rSCAN run on Zr5Bi4 (P63/mcm) finished: N(E) within ~0.4 eV of EF = 0.636 states/eV per atom
PBEsol+SOC run on CeZnIn (P6_3/mmc) finished: magnetic moment per atom = 0.2 μ_B/atom
r²SCAN run on SbInF6 (R-3), -2.25% biaxial strain in the (0001) plane finished: unit cell dimension a = 5.269 Å, unit cell dimension c = 15.49 Å, mass density = 4.690 g/cc, mean nearest-neighbour (NN) spacing = 2.102 Å, shortest F nearest-neighbour distance = 2.090 Å, distance from fluorine to the furthest atom in its first coordination sphere = 2.190 Å
rev-vdW-DF2 run on MgAl2GeO6 (P-3m1), -1.6% (0001) biaxial strain (remark: doubtful: the gap is so narrow that the bands may be crossed or inverted) finished: theoretical Eg^dir = 0.095 eV
r²SCAN run on HfV2N (Cmc2_1), keeping the HfTi2N lattice finished: mean nearest-neighbour (NN) spacing = 2.068 Å, d_avg (V site to first-shell neighbours) = 2.056 Å
PET-OMat-S (machine-learned potential) run on CrCo3 (Pm-3m) finished: longitudinal wave velocity of the polycrystalline aggregate = 5.763 km s⁻¹, transverse sound velocity vt of the polycrystalline aggregate = 3.795 km s⁻¹, θD^el = 561.0 K
rev-vdW-DF2 run on Nb2Rh2TlSb (I-42d) (remark: doubtful: it includes the strain energy of another functional's geometry) finished: formation enthalpy = -0.2 eV per atom
r²SCAN run on KTaSe2 (P6_3/mmc) finished: theoretical Eg^dir = 1.291 eV
PET-MAD-S 1.6 (machine-learned potential) run on wurtzite InSb (P6_3mc) finished: mean atomic volume = 35 Å³/atom; vs measured: InSb (F-43m): volume 33.98 Å³/atom (diffraction)
PET-OMat-S (machine-learned potential) run on Tl2GeBr3Cl2I (Cm) finished: lowest zone-center optical phonon frequency (negative if imaginary) = 19.06 cm⁻¹
LDA run on Cd2SnS3 (C2/c) (remark: doubtful: it includes the strain energy of another functional's geometry) finished: relative energy vs. Immm ordering = -10.20 meV per atom
OFR2 run on L12 PdCu3 finished: formation enthalpy = -0.1 eV per atom
r²SCAN run on La5CoSn (P4/mmm), -3.6% (001) biaxial strain finished: out-of-plane strain ε⊥ for the (001) orientation = 4.417 %
PBEsol run on WTeO6 (Cmmm) finished: mean atomic volume = 15 Å³/atom
SevenNet-0+D3(BJ) (machine-learned potential) run on XeCl2 (I4/mmm) (remark: doubtful: it relaxed to a cell whose proportions differ from the given one's by over 8%) finished: c11 = 19.15 GPa, c12 = 20.22 GPa, c13 = 10.35 GPa, c33 = 25.07 GPa, c44 = 5.82 GPa
DD-PBE0 run on LaFBr2 (P6_3/mmc) finished: theoretical Eg^dir = 6.012 eV
PBEsol run on wurtzite InP, -0.8% (10-10) biaxial strain finished: mean atomic volume = 25 Å³/atom; vs measured: unstrained InP (F-43m): volume 25.03 Å³/atom (diffraction)
LDA run on VTiCN (R3m), keeping the VHfCN lattice finished: N(E) within ~0.2 eV of EF = 0.519 states/eV per atom, average Fermi velocity = 3.640 10⁵ m/s
r²SCAN run on ZnMnSi (P4/nmm) (remark: not the ground state) finished: bulk elastic modulus = 118 GPa
B3PW91 run on stillwellite-type PbBPO5, +2.4% (10-10) biaxial strain, out-of-plane dimension fixed finished: threshold energy for strong absorption (10 per micrometer) = 6.587 eV, R(589 nm) = 7.886 %, index of refraction n for 589 nm light = 1.781, extinction coefficient at 589 nm = 0.000, index of refraction n for 193 nm light = 2.287, extinction coefficient at 193 nm = 0.102
PBEsol run on LaRhAl4Si2 (P4/mmm) finished: lowest zone-center optical phonon frequency (negative if imaginary) = 97.76 cm⁻¹
PBEsol run on Sr2Zr3O8 (C2/m) finished: effective mass of electrons = 1.22 m_0
PBEsol run on La3O4At (P4/mmm) finished: threshold energy for strong absorption (10 per micrometer) = 3.849 eV, R(589 nm) = 17.98 %, index of refraction n for 589 nm light = 2.472, extinction coefficient at 589 nm = 0.000, index of refraction n for 193 nm light = 1.957, extinction coefficient at 193 nm = 1.399
HSE06 run on Mn2N (Pnnm), +1% (001) biaxial strain finished: magnetic moment per atom = 2.1 μ_B/atom